First-principles data

Q: What does DFT-PBE give for a neutral sodium vacancy defect in Na₂PtC₂ [P-3m1] (30-atom cell, from the pure elements)?
A: The formation enthalpy is 1.95 eV.

Task: estimate the DFT-PBE result for a (110) slab of W₂GeSi₃ [P4mm] (4.6 Å film).
Answer: mean nearest-neighbour (NN) spacing 2.560 Å, slab thickness d between the centres of the outermost atoms 3.300 Å and smallest interatomic separation 2.522 Å

Q: What does DFT-HSE06 give for In₃GaP₄ [Cm]?
A: The calculated largest gap near EF is 1.436 eV and the calculated HOMO-LUMO energy gap ΔEHL is 1.436 eV.
In experiments on In0.75Ga0.25P (P63mc), the band gap is 1.6 eV (nanostructure, 10 K, photoluminescence assigned to band-to-band emission).

Task: estimate the DFT-PBE result for a sheet of BiSbTe2Se.
Answer: mean nearest-neighbour (NN) spacing 2.936 Å, geometric thickness (center to center of the outermost atoms) 7.650 Å, cell parameter a 4.290 Å, unit-cell edge length b 7.434 Å, average distance between Te and its 3 nearest neighbours 3.121 Å and average distance between Se and its 3 nearest neighbours 2.864 Å